Calculated properties

crystal, space group, system, functional, remark, result, experiment
HgAs₂O₆, P-31m, -, vdW-DF, -, B0 109 GPa, -
WMo₂SnSe₈, P-6m2, -, GFN1-xTB (tight binding), doubtful: it relaxed to a cell whose proportions differ from the given one's by over 8%, calculated energy gap 0.00 eV, -
TiWO₅, I4mm, -, PET-OMat-S+D3(BJ) (machine-learned potential), without LO-TO splitting, highest optical phonon frequency at Γ 991 1/cm, -
TiMnSi2, P21, -0.5% uniaxial strain along [001], PBEsol, -, volume per atom 12.8 Å3/atom, -
alpha-CsPbBr₃, -, -, GW (G0W0 from PBE), -, calculated lowest direct band-gap energy E_dir 2.734 eV, -
CuGaO₂, P4mm, -, rev-vdW-DF2, -, N(E) within ~0.2 eV of EF 0.354 states/eV per atom, -
CdMnTe₂, P-4m2, -, PBE, -, lattice parameter along the a axis 4.560 angstrom; c 6.430 angstrom; density ρ 5.249 g/cc; mean nearest-neighbour (NN) spacing 2.756 angstrom, -
Hf₄Al₂CN, P-3m1, -, PBE, -, N(E) within ~0.2 eV of EF 0.368 states/eV per atom, -
In3AlN3As, R3m, -, PET-MAD-S 1.6 (machine-learned potential), -, enthalpy of formation -0.25 eV atom⁻¹, -
NaAgSe, P4/nmm, -0.75% biaxial strain in the (001) plane, LDA, -, out-of-plane strain ε⊥ for the (001) orientation 0.696 %, -
HgCdSeTe, P222₁, -, SCAN, doubtful: it includes the strain energy of another functional's geometry, relative energy vs. Pmm2 ordering -1.588 meV atom⁻¹, -
coesite (SiO2), C2/c, +2.25% biaxial strain in the (001) plane, r2SCAN+D3(BJ), -, calculated lowest direct band-gap energy E_dir 6.413 eV, "unstrained SiO2 (P42/mnm): optical gap 8.75 eV (single crystal, 290 K, optical absorption threshold)"
Ti3VWC5, R3m, -, AM05, -, enthalpy of formation -0.64 eV atom⁻¹, -
TaVSe5, Pmm2, -, PET-MAD-S 1.6 (machine-learned potential), -, B0 14 GPa, -
Pb₄SSeTe₂, Pmm2, -, PBE, -, lattice parameter along the a axis 4.461 angstrom; b-axis lattice constant 6.397 angstrom; c 8.983 angstrom; density ρ 7.740 g/cc; mean nearest-neighbour (NN) spacing 3.085 angstrom; minimum first-shell coordination distance d_min of S 2.961 angstrom, -
MnS₂O₆, P2₁/c, -, PBE+U, -, magnetic moment per atom 0.00 μ_B/atom, -
LuYIr6B4, P6/mmm, -, PET-OMAD-S (machine-learned potential), -, enthalpy of formation -0.66 eV atom⁻¹, -
SnSiO4, Pmn21, "+1% biaxial strain in the (001) plane, other dimensions held", vdW-DF-C09, -, harmonic mean of the directional hole effective masses 1.942 m0; energy relative to the unstrained structure 3.287 meV atom⁻¹; ⟨σ∥⟩ (tension positive) 5.032 GPa, -
RhTa₃O₈, P2/m, -, MACE-MPA-0 (machine-learned potential), -, VRH shear modulus G 48.06 GPa; VRH-averaged elastic modulus E 126.1 GPa, -
KCdSb, P4/nmm, -3% biaxial strain in the (001) plane, r²SCAN, -, volume per atom 31.0 Å3/atom, -
Li2BaTa2O7, I4/mmm, -, PBEsol, -, harmonic mean of the directional hole effective masses 1.415 m0; VRH shear modulus G 81.73 GPa; VRH-averaged elastic modulus E 198.8 GPa; single-crystal elastic constant C11 352.6 GPa; single-crystal elastic constant C12 109.2 GPa, -
InGaAlP₃, Cm, "uniaxial ε_[010] = +1%, ε⊥ = 0", PET-MAD-S 1.6 (machine-learned potential), -, energy relative to the unstrained structure 0.900 meV atom⁻¹; σ_uniaxial (tensile > 0) 1.313 GPa, -
C, Fd-3m, -, PBEsol, -, mean clamped-ion dielectric constant 5.840; polarization-averaged long-wavelength refractive index 2.417; optical birefringence (extraordinary minus ordinary) 0.000, "electronic permittivity 5.7, refractive index 2.42 (diamond, at 514.5 nm); C (graphite, P63/mmc): size of the birefringence 0.5 (single crystal)"
TiNbN₂, Imma, -, WC, -, volume per atom 10.1 Å3/atom, -